Calculated properties

Compound  Symmetry  Functional  Result  measured
rhombohedral BaHfB2O6  R-3m  r²SCANh  total magnetic moment per atom 0.00 Bohr magnetons per atom  -
ferroelectric KDP  -  an optimally tuned hybrid  calculated band gap 9.93 eV  KH2PO4 (I-42d): band gap 6.95 eV (298 K)
cubic cesium magnesium mercury fluoride Cs2MgHgF6  Fm-3m  an optimally tuned hybrid with spin-orbit coupling  calculated band gap 7.38 eV  -
tetragonal WFeBaRaO6  P42/mmc  r²SCAN+U  volume 13.9 Å3/atom  -
orthorhombic La2LiNTe2  Ibam  PBE  volume 29.8 Å3/atom  -
LuYN2  R-3m  HSE06  calculated band gap 0.97 eV  -
Gd2UO5  R-3m  r2SCAN  largest atomic magnetic moment 6.84 μB; magnetisation μ_0M 1.25 T; energy advantage of parallel spin alignment over the best alternative arrangement -6 meV per magnetic atom  -
LiAgIn2Te4  I-42m  r2SCAN  total magnetic moment per atom 0.00 Bohr magnetons per atom  -
monoclinic vanadium tetrafluoride (VF4)  P21/c  r²SCANh  largest atomic magnetic moment 0.75 μB; magnetisation μ_0M 0.00 T; energy advantage of parallel spin alignment over the best alternative arrangement -10 meV per magnetic atom  -
hexagonal rubidium magnesium vanadium oxide RbMgVO4  P63  r2SCAN  volume 17.5 Å3/atom  -
rhombohedral gallium aluminum oxide GaAlO3  R32  HSE06  calculated minimum vertical gap between the valence and conduction bands 6.18 eV  GaAlO3 (alloy, R-3c): band gap 6.45 eV (film, XPS energy-loss onset)
tetragonal ZnSr2O2Cl2  I4/mmm  r²SCAN+rVV10  total magnetic moment per atom 0.00 Bohr magnetons per atom  -
RbBaAlF6  F-43m  HSE06  calculated band gap 10.10 eV  -
orthorhombic RhSbSe2S  Pnma  r2SCAN  formation energy -0.45 eV/atom  -
tetragonal HgBaGeTe4  I-4  r²SCAN+rVV10  calculated density 6.06 g/cm3; E_coh per atom 3.11 eV/atom  -
Cu3Mo2Cl9  Cm  r²SCAN+rVV10  calculated density 3.91 g/cm3; signed distance to the hull of all other phases (positive above) 40 meV atom⁻¹; E_coh per atom 3.54 eV/atom  -
orthorhombic K-Au-In compound K3Au5In  Imma  r2SCAN  volume 25.9 Å3/atom  volume 25.80 Å³/atom (293 K, diffraction)
triclinic Gd3Ca4At17  P1  r2SCAN  formation energy -1.42 eV/atom  -
monoclinic calcium titanium oxide Ca2Ti3O8  C2/m  HSE06  calculated band gap 4.42 eV  -
orthorhombic barium fluoride  Pnma  r2SCAN  shear modulus of elasticity 21 GPa; Young modulus 56 GPa  BaF2 (cubic, Fm-3m): Young's modulus 65 GPa (polycrystal, 293 K); BaF2 (fluorite, Fm-3m): shear modulus 25.16 GPa (single crystal, 295 K, Hill average of single-crystal constants, ultrasonic pulse)
monoclinic Rb2SF6  C2/m  HSE06  calculated band gap 6.28 eV  -
orthorhombic cesium rubidium gold germanide Cs2RbAuGe4  Pmn21  r²SCAN+rVV10  formation energy -0.33 eV/atom  -
orthorhombic lithium beryllium aluminum sulfide LiBe2AlS4  Pmn21  r2SCAN  calculated density 2.22 g/cm3; signed distance to the hull of all other phases (positive above) 46 meV atom⁻¹; E_coh per atom 4.38 eV/atom  -
CrB-type strontium monosilicide  -  r2SCAN  formation energy -0.55 eV/atom  formation enthalpy -103.4 kJ/mol (powder, 298 K, Knudsen effusion mass spectrometry and weight loss)